Calculated properties

| Crystal | Symmetry | System | experimental value | Method | Remark | Result |
|---|---|---|---|---|---|---|
| CdZnS2 | P-4m2 | (100) surface, 9.8 Å film | - | DFT (LDA) | - | theoretical lowest direct band-gap energy E_dir 1.865 eV |
| CdNiF4 | Cmmm | (100) surface, 10.4 Å film | - | r2SCAN+rVV10 | - | total magnetic moment per atom 0.33 μ_B/atom |
| hexagonal RuSrO3 | P63/mmc | - | RuSrO3 (perovskite): saturation moment per atom 0.32 μB (approximate, ground state) | DFT (LDA) | - | total magnetic moment per atom 0.00 μ_B/atom |
| tetragonal RuHf2 | P4/mmm | - | - | HSEsol | - | theoretical bandgap energy 0.00 eV |
| rhombohedral Ge2O3 | R-3 | 2D slab, 1-layer | - | mBEEF | - | hole effective mass m_h* harmonically averaged over directions 1.247 m_0 |
| rhombohedral Sn6Ag12Au | R-3 | neutral Ag_i defect, 38-atom supercell | - | r2SCAN+rVV10 | - | DOS within ~0.4 eV of E_F 0.278 states/eV per atom |
| C14 V2Ta | - | (10-10) slab, film 13.1 angstroms in thickness | - | DFT-HSE06 | - | vacuum work function 4.02 eV |
| Ga2SeS | - | neutral S_Ga defect (next to 1 Ga, 2 S and 1 Se) in a sheet, pure-element reservoirs, 32-atom supercell | - | r2SCAN+D3(BJ)-ATM | doubtful: it includes the strain energy of another functional's geometry | E_form 2.88 eV |
| orthorhombic IrGeP | Pmn21 | neutral Ge_P defect, pure-element reservoirs, 24-atom supercell | - | r2SCAN-L | doubtful: it includes the strain energy of another functional's geometry | E_form 1.14 eV |
| monoclinic In3NP2 | Cm | - | - | DFT-HSE06 | - | theoretical gap between the highest occupied and lowest unoccupied levels 0.142 eV |
| monoclinic NbRhO4 | P2/c | - | - | r2SCAN+D3(BJ) | - | theoretical bandgap energy 0.77 eV |
| RhPtLaGe2 | - | (100) slab, slab thickness of about 8 Å, indexed in the ordered cell, Pt atoms nearest the surface replaced with Ni | - | optB88-vdW | - | vacuum work function 3.99 eV |
| Au3Al2 | Pnma | Ag substituting for Au (next to 6 Al and 4 Au), 1 in 24 | - | DFT-HSE06 | - | substitutional energy 0.75 eV |
| hexagonal ZnPtBa | P63/mmc | (11-20) slab, film 6.6 angstroms in thickness | - | r2SCAN+SOC | - | vacuum work function 2.91 eV |
| tetragonal Pd5Zr3 | P4/mmm | (110) slab, film 7.3 angstroms in thickness | - | DFT-PBEsol | - | vacuum work function 4.17 eV |
| UIrSi3 | I4mm | - | a = 4.172, c = 9.96 Å (tetragonal BaNiSn3-type, powder X-ray diffraction) | DFT-PBEsol | - | lattice constant a 4.121 Å; unit-cell parameter c 9.693 Å |